Computed values

| compound | symmetry | case | measured | method | remark | result |
|---|---|---|---|---|---|---|
| Al2Se5 | No. 87 | (001) in-plane biaxial strain of -1% | - | r²SCAN | - | E_strain 0.675 meV atom⁻¹; avg. in-plane stress (+ = tension) -0.441 GPa |
| NbW5 | No. 164 | - | - | PBEsol | - | elastic stiffness coefficient c33 471.1 GPa; elastic stiffness coefficient c44 153.6 GPa; direction-averaged Drude plasma frequency 7.498 eV; ħω_p,ab 7.523 eV; ħω_p,c 7.448 eV; direction-averaged ρλ 8.550 10⁻¹⁶ Ω m² |
| Cu2MgGeSSe3 | No. 8 | 2 GPa | - | PBEsol | without LO-TO splitting | ω_max(Γ) 354 1/cm |
| Hf3STe3Se2 | No. 1 | - | - | r2SCAN+D3(BJ) | - | frequency of the lowest Γ-point optical mode (negative values denote imaginary frequencies) 57.81 1/cm |
| InAl7N5AsP2 | No. 6 | +2% axial strain along [010] at fixed cross-section | - | PBEsol | - | frequency of the lowest Γ-point optical mode (negative values denote imaginary frequencies) 71.26 1/cm |
| LuCuO2 | No. 166 | (10-10) in-plane biaxial strain of -1% | - | r²SCAN | - | E_strain 2.695 meV atom⁻¹; avg. in-plane stress (+ = tension) -3.016 GPa |
| tetragonal rutile SnO2 | - | [100] axis strained uniaxially by +2.4% | unstrained SnO2 (rutile (cassiterite), P42/mnm): highest zone-centre phonon = 773 cm⁻¹ (Raman) | PBEsol | without LO-TO splitting | ω_max(Γ) 724 1/cm |
| In4Sb3As | Pm-3m | - | - | PBEsol | - | B0 60 GPa |
| BaAu2P4 | No. 70 | (010) in-plane biaxial strain of -1% | - | PBEsol | - | E_strain 0.746 meV atom⁻¹; avg. in-plane stress (+ = tension) -0.550 GPa |
| CsCl-type CsI | Pm-3m | at 0.5 GPa | CsI (Pm-3m) at ambient pressure: band gap = 6.37 eV | HSE06 | - | computed lowest direct bandgap 4.999 eV |
| Ti2HgBr4 | C2/m | - | - | r²SCAN | - | computed VBM–CBM gap 0.3 eV |
| L12 TaIr3 | - | - | volume = 14.70 Å³/atom (diffraction) | PBEsol | - | V/N 15 Å^3/atom |
| Mg2Ag2Ga2SeS5 | No. 1 | - | - | PET-OMat-S (machine-learned potential) | - | transverse sound velocity vt of the polycrystalline aggregate 2.212 km s⁻¹; Debye temperature (elastic) 259.7 K |
| Zr4GaC2P | P-6m2 | - | - | r²SCAN | - | near-Fermi-level density of states (DOS, window half-width ≈ 0.2 eV) 0.355 states/eV per atom |
| KCuTe | No. 194 | - | - | HSE06 | - | computed lowest direct bandgap 1.671 eV |
| MgCd3HgS5 | No. 160 | - | - | PET-OMat-S+D3(BJ) (machine-learned potential) | - | frequency of the lowest Γ-point optical mode (negative values denote imaginary frequencies) 22.56 1/cm; lattice thermal conductivity at 300 K, averaged over x, y and z 2.658 W/(m·K); in-plane (⊥ c) lattice thermal conductivity at 300 K 3.470 W/(m·K); Tr(κL)/3 at 300 K with zero isotopic mass variance 2.721 W/(m·K) |
| Cs2O8IBr | No. 119 | biaxially strained by +1.5% in the (001) plane, cell otherwise fixed | - | r²SCAN | - | E_strain 1.127 meV atom⁻¹; avg. in-plane stress (+ = tension) 0.545 GPa |
| SiF4 | No. 217 | 2 GPa | SiF4 (I-43m) at ambient pressure: volume = 15.83 Å³/atom (diffraction) | PET-MAD-S 1.6+D3(BJ) (machine-learned potential) | - | V/N 13 Å^3/atom |
| MgCaZn3Te5 | No. 44 | - | - | SevenNet-l3i5 (machine-learned potential) | - | V/N 33 Å^3/atom |
| RuCo8 | No. 139 | - | - | r²SCAN | doubtful: two programs disagree under PBEsol | near-Fermi-level density of states (DOS, window half-width ≈ 0.2 eV) 0.678 states/eV per atom; spin polarisation near the Fermi level -52.67 % |
| Mg2PtZn3 | No. 166 | - | - | HSE06 | - | computed VBM–CBM gap 0.0 eV |
| PtAg | No. 164 | - | - | PBEsol+SOC | doubtful: it includes the strain energy of another functional's geometry | formation energy per atom 0.0 eV atom⁻¹ |
| NiCuAl2 | No. 160 | - | - | PBEsol | - | frequency of the lowest Γ-point optical mode (negative values denote imaginary frequencies) 102.3 1/cm |
| PtRhB2 | I-4m2 | at 1.5 GPa | - | PBEsol | without LO-TO splitting | ω_max(Γ) 806 1/cm |
| TaWAu8 | No. 65 | - | - | HSE06 | - | near-Fermi-level density of states (DOS, window half-width ≈ 0.2 eV) 0.347 states/eV per atom |
| Y2SbSe | No. 166 | - | - | r²SCAN | - | V/N 27 Å^3/atom |
| CaLaBiTe | No. 160 | - | - | PBEsol | - | V/N 34 Å^3/atom |
| ordered Sr0.75Ca0.25Cl2 | No. 221 | - | - | mBEEF | - | formation energy per atom -2.8 eV atom⁻¹ |
| Mg2CdZnO4 | No. 8 | biaxially strained by +1% in the (001) plane, cell otherwise fixed | - | r²SCAN | - | mean nearest-neighbour (NN) spacing 2.005 Å; shortest Cd–X distance (X in the first shell) 2.153 Å; d_max from Cd to its first coordination shell 2.192 Å |
| Cd2Zn2Se3Te | No. 8 | - | - | PBEsol | without LO-TO splitting | ω_max(Γ) 212 1/cm |
| Ce2O2S | No. 164 | - | formation enthalpy = -430 kcal/mol (298 K) | SOGGA | - | formation energy per atom -3.0 eV atom⁻¹ |
| NiAu2In4 | R-3m | - | - | PBEsol | - | frequency of the lowest Γ-point optical mode (negative values denote imaginary frequencies) 55.91 1/cm |